DFT results

When cubic Sr-La-Ag-Sn compound SrLaAgSn (space group F-43m) is calculated with LAK, the volume is 32.1 Å³ per atom.

When cubic Mg-Ru-Cu-Sn compound MgRuCuSn (space group F-43m) is calculated with r²SCAN+rVV10, the volume is 15.4 Å³ per atom.

When hexagonal ordered Mg0.75Zn0.25O (space group P-6m2) (P = 6 GPa) is calculated with r2SCAN, the volume is 10.6 Å³ per atom.

We ran vdW-DF3-opt2 on rhombohedral TlHF2 (space group R-3m) (+1% uniaxial strain parallel to [0001]) and found that its volume is 19.5 Å³ per atom.

We ran PET-MAD-S 1.6 (machine-learned potential) on tetragonal ordered In0.5Al0.5N (space group P-4m2) and found that its volume is 12.8 Å³ per atom.

When tetragonal Rb5AuO2Te (space group P4/mmm) is calculated with r2SCAN, the volume is 34.0 Å³ per atom.

We ran r2SCAN on orthorhombic cesium lead bromide (space group Pnma) (+0.8% uniaxial strain parallel to [010]) and found that its volume is 38.6 Å³ per atom. In the lab, unstrained CsPbBr3 (Pnma) shows a volume of 39.83 Å³/atom (diffraction).

We ran BEEF-vdW on hexagonal zirconium disulfide (space group P6_3mc) and found that its volume is 24.9 Å³ per atom.